At the HSE06 hybrid DFT level, AlB4P3As2 in R3m, #160 shows a calculated smallest valence-to-conduction band gap at the same k-point of 2.493 eV. According to HISS+SOC, In2GaAlP4 in Pm, #6 has a calculated smallest valence-to-conduction band gap at the same k-point of 2.116 eV. At the revM11 level, MgZnO2 in P4/nmm, #129 (+3% [100] uniaxial strain) shows a calculated smallest valence-to-conduction band gap at the same k-point of 10.59 eV. As measured, MgZnO2 (alloy, P63mc) has a band gap of 4.5 eV (film). At the r2SCAN meta-GGA level, KLi3TiS4 in P-43m shows a calculated smallest valence-to-conduction band gap at the same k-point of 3.338 eV. At the r2SCAN+D3(BJ) level, KBaHgAs in F-43m, #216 shows a calculated smallest valence-to-conduction band gap at the same k-point of 1.315 eV. At the HSE06 hybrid DFT level, LaLuCu2O2Se2 in P4mm, #99 (-1.6% [100] uniaxial strain) shows a calculated smallest valence-to-conduction band gap at the same k-point of 2.124 eV. At the HSE06 hybrid DFT level, Rb2SBr4 in I4/mmm, #139 shows a calculated smallest valence-to-conduction band gap at the same k-point of 3.148 eV. At the HSE06 hybrid DFT level, Sn2Ge3S2Te3 in Cm, #8 shows a calculated smallest valence-to-conduction band gap at the same k-point of 0.817 eV. At the r2SCAN+rVV10 level, Sr2Ge4Te5S in C2/m, #12 shows a calculated smallest valence-to-conduction band gap at the same k-point of 1.015 eV. At the r2SCAN meta-GGA level, AlNbO4 in Cmmm, #65 ((100) plane strained biaxially by +1%) shows a calculated smallest valence-to-conduction band gap at the same k-point of 1.905 eV. At the GAM level, As2Se3 in P-3m1, #164 shows a calculated smallest valence-to-conduction band gap at the same k-point of 0.713 eV. As measured, As2Se3 (phase not stated) has a smallest direct gap of 2.0 eV (single crystal, 300 K, optical absorption). According to rev-vdW-DF2, ScAgCr2O8 in I-4m2, #119 (7.5 GPa) has a calculated smallest valence-to-conduction band gap at the same k-point of 0.420 eV. According to QSGW, IO2F in Cc, #9 ((010) plane strained biaxially by +1%) has a calculated smallest valence-to-conduction band gap at the same k-point of 5.067 eV. At the r2SCAN meta-GGA level, BaTiV2O8 in C2/m, #12 shows a calculated smallest valence-to-conduction band gap at the same k-point of 2.838 eV. At the r2SCAN meta-GGA level, AlSiCN in P3m1, #156 shows a calculated smallest valence-to-conduction band gap at the same k-point of 4.821 eV. At the SCAN0 level, MgBeGe2P4 in I-4, #82 shows a calculated smallest valence-to-conduction band gap at the same k-point of 2.810 eV.